Measurements on C26H18N4Ni (Cmc21) find a = 20.428, b = 12.905, c = 6.973 Å (150 K, diffraction, on the paper's own axes). We ran r2SCAN+rVV10 on orthorhombic C26H18N4Ni (Cmc2_1) (under 3 GPa pressure) and found that its lattice constant a is 19.97 Å, its lattice constant b is 12.39 Å, its lattice constant c is 6.309 Å, its density is 1.895 g/cm³, its mean distance to the nearest neighbour is 1.168 Å and its shortest distance from C to its first shell of neighbours is 1.079 Å.